Simulation summary

Task: estimate the DFT-LDA result for Hg2CdSTe2 in P3m1.
Answer: volume 29.9 Å³/atom

Q: What does DFT-LDA give for Pd2HfMg in Fm-3m?
A: The volume is 16.2 Å³/atom.

Task: estimate the MACE-MPA-0 (machine-learned potential) result for CoMn5 in P-62m.
Answer: volume 10.7 Å³/atom

Task: estimate the DFT (PBEsol) result for orthorhombic PtGe.
Answer: volume 16.2 Å³/atom
Experimentally, it has a volume of 16.14 Å³/atom (diffraction).